We ran DFT (r2SCAN) on CIn2Ti4 (#58) and found that its formation energy from the elements is -0.43 eV per atom. When Zr3TiN4 (R-3m) is calculated with DFT (r2SCAN), the formation energy from the elements is -1.90 eV per atom. Experiment gives InP (F-43m) a formation enthalpy of -75 kJ/mol (298 K, thermochemical tables). We ran r²SCAN+rVV10 on wurtzite InP (#186) and found that its formation energy from the elements is -0.34 eV per atom. When Zn8Ge8Sb15N (C2) is calculated with HSEsol, the formation energy from the elements is 0.01 eV per atom. When fcc Ni is calculated with r²SCAN+rVV10, the formation energy from the elements is 0.00 eV per atom. We ran DFT (r2SCAN) on RaNi2Zn (Pmma) and found that its formation energy from the elements is -0.03 eV per atom. When Fe4GdO12Y3 (#6) is calculated with r²SCAN+U, the formation energy from the elements is -2.86 eV per atom. When CrTe5Ti (#11) is calculated with r²SCAN+rVV10, the formation energy from the elements is -0.51 eV per atom.